{"compound": "Sc2NbSbO8", "space_group": "Cmmm, no. 65", "method": "HSE", "calculated band-gap energy [eV]": 3.05}
{"compound": "FeCo2Ga", "space_group": "P4/mmm, no. 123", "method": "r²SCAN", "calculated band-gap energy [eV]": 0.00, "measured": "FeCo2Ga (Fm-3m): band gap = 0 eV (metallic, no gap)"}